With LDA (VWN), we obtain for MoGeAs in P4/nmm a density of states N(E) averaged over approximately E_F ± 0.2 eV of 0.788 states/eV per atom.
With HSE06 hybrid DFT, we obtain for rutile MoO2 in P4_2/mnm, no. 136 a cell volume per atom of 11.3 Å³ per atom. Experimentally, MoO2 (P42/mnm) has a volume of 11.02 Å³/atom (diffraction).